Compound & Space group & Case & Functional & Remark & Result & measured \\
\hline
tantalum monosulfide & I4$_{1}$md & - & HSE06 & without LO-TO splitting & highest optical phonon frequency at Γ 396 1/cm & - \\
AgIn3 & P4/mmm & - & HSEsol+SOC & - & volume 22.3 A^3/atom & - \\
wurtzite ZnSe & P63mc & +1% uniaxial strain along [11-20] & PBEsol & doubtful & static dielectric constant κ 10.0 & unstrained ZnSe (F-43m): static permittivity 9.2 (300 K) \\
SrBa$_{2}$Br$_{5}$Cl & Cm & - & AM05 & - & electron effective mass 0.34 m0 & - \\
ZrMo2O8 & C2/c & -1% uniaxial strain along [100] & GW (G0W0@r2SCAN) & - & computed E$_{g}$ (direct) 4.711 eV & - \\
PtCoSi & F$\bar{4}$3m & - & TM & - & ΔH$_{f}$ -0.52 eV/atom & - \\
HfV$_{2}$S$_{4}$Se$_{2}$ & P$\bar{3}$m1 & - & r2SCAN+D3(BJ) & - & net magnetic moment μ 0.23 μB per atom & - \\
lithium gallium diselenide & P$\bar{4}$m2 & - & PBEsol+D3(BJ) & doubtful & directionally averaged hole effective mass (harmonic mean) 0.417 m0 & - \\
HfAuCl$_{6}$ & P$\bar{1}$ & - & HSE06+D3(BJ) & - & ΔH$_{f}$ -1.27 eV/atom & - \\
HfCuIn & P63mc & - & mBEEF & - & ΔH$_{f}$ -0.24 eV/atom & - \\
ScZrO & P4/nmm & - & PBEsol & - & basal-plane ρλ 12.99 10⁻¹⁶ Ω m²; bulk resistivity × MFP, c direction 9.504 10⁻¹⁶ Ω m²; Poisson's ratio from the Hill-averaged bulk and shear moduli 0.279; polycrystalline longitudinal elastic wave velocity v$_{l}$ 6.373 km/s; aggregate shear-wave velocity V$_{S}$ 3.529 km/s; θ$_{D}$ from the mean sound velocity 477.0 K & - \\
MgZnCdSnSe$_{4}$ & I$\bar{4}$ & - & GLLB-SC & - & directionally averaged hole effective mass (harmonic mean) 1.148 m0 & - \\
Sr$_{4}$Cd$_{4}$SiGe$_{3}$ & I4mm & - & r2SCAN & - & lowest zone-center optical phonon frequency (negative if imaginary) 66.31 1/cm & - \\
LaZn2GaAl & Imm2 & - & rMS-RPBEl & doubtful: it includes the strain energy of another functional's geometry & ΔH$_{f}$ -0.51 eV/atom & - \\
BeCdSi$_{2}$P$_{4}$ & I$\bar{4}$ & - & LMBJ & doubtful & electron effective mass 0.38 m0 & - \\
Pb2SSe & I41/amd & - & BEEF-vdW & without LO-TO splitting & highest optical phonon frequency at Γ 167 1/cm & - \\
AlBN2 & R3m & at 6 GPa & PBEsol & - & volume 8.0 A^3/atom & - \\
Al$_{6}$P$_{5}$As & C222 & +1.6% strain applied along the [010] axis & BEEF-vdW & - & E$_{strain}$ 1.472 meV/atom; longitudinal stress in uniaxial tension (+) or compression (−) 1.420 GPa & - \\
Zn$_{2}$SiGeSe$_{6}$ & R3 & -1.5% strain applied along the [0001] axis & r2SCAN+D3(BJ) & - & lowest zone-center optical phonon frequency (negative if imaginary) 58.46 1/cm & - \\
Au$_{2}$NiGa & P4/mmm & in the unit cell of Ir$_{2}$NiGa & PET-OMat-S (machine-learned potential) & without LO-TO splitting & highest optical phonon frequency at Γ 252 1/cm & - \\
hcp Hf & P63/mmc & -0.5% biaxial strain in the (10-10) plane & HSEsol & - & volume 22.0 A^3/atom & unstrained Hf (P63/mmc): volume 22.35 Å³/atom (diffraction) \\
BaGaAlS$_{4}$ & P4/nbm & - & r2SCAN & - & directionally averaged hole effective mass (harmonic mean) 0.768 m0 & - \\
Co$_{2}$Sn$_{2}$Si & P$\bar{3}$m1 & - & r2SCAN & - & volume 17.3 A^3/atom & - \\
calcium dicarbide-III & - & - & r2SCAN & - & volume 16.2 A^3/atom & CaC2 (P-1): volume 16.32 Å³/atom (diffraction) \\
Sc$_{2}$N & I4$_{1}$/amd & - & PBEsol & - & aggregate shear-wave velocity V$_{S}$ 4.630 km/s; θ$_{D}$ from the mean sound velocity 611.8 K & - \\
ZnTl$_{2}$Se$_{4}$ & P$\bar{4}$2m & - & r2SCAN & - & directionally averaged hole effective mass (harmonic mean) 0.156 m0 & - \\
SrCa$_{5}$O$_{6}$ & C2/m & - & HSE06 & - & computed E$_{g}$ (direct) 5.481 eV & - \\
Sc$_{2}$TiGaC & P4/mmm & - & WC & - & volume 16.2 A^3/atom & - \\
Zr2TaN3 & Immm & - & HSE06 & - & near-Fermi-level density of states (DOS, window half-width ≈ 0.2 eV) 0.294 states/eV per atom & - \\
LaPd$_{5}$P & P4/mmm & - & r2SCAN+SOC & - & volume 17.1 A^3/atom & - \\
CaMgTl2Br3Cl3 & P1 & - & PBEsol & doubtful: the cells may differ in a second way, such as a distortion that only some of them made, so their differences needn't come from the stated change & direction-averaged optical dielectric constant 3.978 & - \\
HfZrVN3 & P3m1 & - & PBEsol & not the ground state; doubtful & C$_{33}$ 449.6 GPa; C$_{44}$ 205.6 GPa; intraband plasma frequency ω$_{p}$ (isotropic average) 5.727 eV; intraband plasma frequency ω$_{p}$ (E ∥ ab) 5.700 eV; Drude plasma frequency for light polarized along c 5.780 eV; direction-averaged ρλ 8.424 10⁻¹⁶ Ω m² & - \\